First-principles data

| Crystal | Space group | System | Method | Remark | Volume [Å³ per atom] | expt. |
|---|---|---|---|---|---|---|
| In2Ga2S5Se | C2 | - | SevenNet-l3i5 (machine-learned potential) | - | 21.6 | - |
| CMgTi2 | P63/mmc | - | revTPSS | - | 15.2 | - |
| F6FeMg | R-3 | - | DFT (r2SCAN) | doubtful: two programs disagree under PBEsol | 12.1 | - |
| ordered Mg0.2Cd0.8O | I4/m | - | SevenNet-0 (machine-learned potential) | - | 12.9 | - |
| ordered Sn0.25Si0.25Ge0.5 | P3m1 | +1% (0001) biaxial strain | PET-OMat-S (machine-learned potential) | - | 26.3 | - |
| AgBTe2 | Cc | at p = 4 GPa | DFT (LDA) | - | 21.8 | - |
| Bi4CaO8Sr | Cm | -1.2% (100) biaxial strain | r2SCAN+D4 | - | 17.3 | - |
| Al2LaPt2Sc | P-3m1 | at p = 8 GPa | hybrid DFT (HSE06) | - | 18.8 | - |
| ordered Cs0.5K0.5H | R3m | - | SevenNet-0 (machine-learned potential) | - | 28.3 | - |
| BGa5InN7 | R3m | - | DFT (r2SCAN) | - | 11.2 | - |
| Cu2O2ScTe2Y | P4mm | - | hybrid DFT (HSE06) | - | 17.8 | - |
| Cs4Li2Na2SeTe3 | Fmm2 | - | PET-OMat-S (machine-learned potential) | - | 37.5 | - |
| YTeH | P-6m2 | - | MS-PBEl | - | 19.7 | - |
| MgZn2SSe2 | I-4m2 | +1% biaxial strain in the (100) plane | PET-OMAD-S (machine-learned potential) | - | 22.7 | - |
| ordered Hf0.5Ti0.5Mo | P4/mmm | - | PET-OMAD-S (machine-learned potential) | - | 16.5 | - |
| Ga4In2N4PSb | Cm | - | DFT (r2SCAN) | - | 16.0 | - |
| AsKNa2O4 | I-42m | - | DFT (LDA) | - | 14.2 | - |
| CuFSrTe | P4/nmm | - | CHGNet 0.3.0 (machine-learned potential) | - | 21.6 | - |
| CdHgS5Zn3 | R3m | - | DFT (r2SCAN) | - | 21.9 | - |
| As2Cd2CuO8 | P-1 | - | DFT (r2SCAN) | - | 13.6 | - |
| B5N4Sb | I-4 | - | GFN1-xTB (tight binding) | - | 7.9 | - |
| HfAg2 | P6/mmm | - | HISS | - | 18.7 | - |
| NbPS | Immm | - | BEEF-vdW | - | 16.4 | volume 16.08 Å³/atom (diffraction) |
| GeTi2 | I4/mcm | - | DFT (PBEsol) | - | 15.8 | - |